First-principles data

rhombohedral AgNbO<sub>3</sub> (R-3c) | LAK (remark: doubtful: it includes the strain energy of another functional's geometry) | formation enthalpy: -2.1 eV atom⁻¹
RuPtIr2Co2 (Pm), 1 + 1 superlattice | PBEsol (remark: doubtful: it includes the strain energy of another functional's geometry) | formation enthalpy: 0.1 eV atom⁻¹
rhombohedral HgZnSeTe (R3m) | PET-OMat-S (machine-learned potential) | formation enthalpy: -0.4 eV atom⁻¹
orthorhombic PtSi | PBEsol | formation enthalpy: -0.7 eV atom⁻¹; vs observed: formation enthalpy -120 kJ/mol (298.15 K)
Sc2TaVAl2As2 (Pm), 2 + 2 superlattice | PBE | formation enthalpy: -0.4 eV atom⁻¹
tetragonal NiPtFe<sub>2</sub> (P4/mmm), 4 + 4 superlattice | PBE | formation enthalpy: -0.1 eV atom⁻¹
AlAsS2Se2 (P-4) | PBE+D3(BJ) | formation enthalpy: -0.4 eV atom⁻¹
MnCoCuAl (P4mm) | PBEsol (remark: not the ground state) | formation enthalpy: -0.1 eV atom⁻¹
trigonal HfMoN<sub>2</sub> (P-3m1) | LDA (remark: doubtful: it includes the strain energy of another functional's geometry) | formation enthalpy: -1.3 eV atom⁻¹
HfGeSi (F222) | PBE | formation enthalpy: -0.5 eV atom⁻¹
Cu2ZnSnSe2S2 (C2), 1 + 1 superlattice | PW91 | formation enthalpy: -0.4 eV atom⁻¹
tetragonal ZnSnO<sub>2</sub> (P4/nmm), 4 + 4 superlattice | LDA | formation enthalpy: -1.4 eV atom⁻¹